Computed values

At the GGA-PBE level, Pd4Se5S3 in R3 shows a volume per atom of 19 Å^3/atom.
According to GFN1-xTB (tight binding), Al4AsP3 in P-43m has a volume per atom of 21 Å^3/atom.
According to rigid-ion Morse (force field), bridgmanite (magnesium metasilicate) has a volume per atom of 9 Å^3/atom. When it is measured, the volume is 8.13 Å³/atom (diffraction).
At the GGA-PBEsol level, L12 SnPd3 in Pm-3m shows a volume per atom of 16 Å^3/atom. Experiment gives it a volume of 15.61 Å³/atom (diffraction).
At the DFT-LDA level, boron nitride in P-6m2 shows a volume per atom of 8 Å^3/atom. Experimentally, BN (F-43m) has a volume of 5.91 Å³/atom (diffraction).
According to Stillinger-Weber (force field), ZnCd3S4 in P-43m has a volume per atom of 24 Å^3/atom.
At the r2SCAN meta-GGA level, Cu5Ni in C2/m shows a volume per atom of 11 Å^3/atom.
At the GGA-PBEsol level, Si2CGe in R3m shows a volume per atom of 15 Å^3/atom.
At the GGA-PBEsol level, Zr3La4O12 in R-3 shows a volume per atom of 14 Å^3/atom.
At the GGA-PBE level, YLaB4C4 in P4/m shows a volume per atom of 11 Å^3/atom.
According to r2SCAN meta-GGA, hexagonal silver oxide in P-3m1 has a volume per atom of 14 Å^3/atom. Measurements on Ag2O (Pn-3m) find a volume of 17.50 Å³/atom (diffraction).
At the GGA-PBEsol level, AlInAg2Se4 in I-4 shows a volume per atom of 26 Å^3/atom.
According to GGA-PBEsol, hafnium germanate in P21/m has a volume per atom of 11 Å^3/atom. Experimentally, HfGeO4 (I41/a) has a volume of 10.34 Å³/atom (diffraction).
At the GGA-PBE level, Ge2STe in Cm shows a volume per atom of 25 Å^3/atom.
At the DFT-LDA level, tin monoxide in Pmn21 (remark: doubtful: it relaxed to a cell whose proportions differ from the given one's by over 8%) shows a volume per atom of 17 Å^3/atom. Experiment gives SnO (P4/nmm) a volume of 18.13 Å³/atom (296 K, diffraction).
At the MACE-MPA-0 (machine-learned potential) level, Al2B2SbP3 in Fmm2 shows a volume per atom of 18 Å^3/atom.
According to r2SCAN meta-GGA, Rh3Pt5 in I4/mmm has a volume per atom of 15 Å^3/atom.
According to PBE+D3, GaInCu2O4 in P-3m1 has a volume per atom of 13 Å^3/atom.
At the GGA-PBEsol level, NbZrHfN3 in I4mm shows a volume per atom of 11 Å^3/atom.
According to PET-OMat-S (machine-learned potential), Sn3Ge8Si3 in Cm has a volume per atom of 25 Å^3/atom.
According to GGA-PBEsol, Al3Ga2InPN5 in Cm has a volume per atom of 13 Å^3/atom.
At the MACE-MPA-0 (machine-learned potential) level, MnP-type NiSi in Pnma shows a volume per atom of 12 Å^3/atom. In the lab, NiSi (Pnma) shows a volume of 12.15 Å³/atom (diffraction).
At the GGA-PBEsol level, PtPdSi in Amm2 shows a volume per atom of 14 Å^3/atom.
According to GGA-PBEsol, CaCu5-type lanthanum pentanickel has a volume per atom of 14 Å^3/atom. In experiments on it, the volume is 14.42 Å³/atom (diffraction).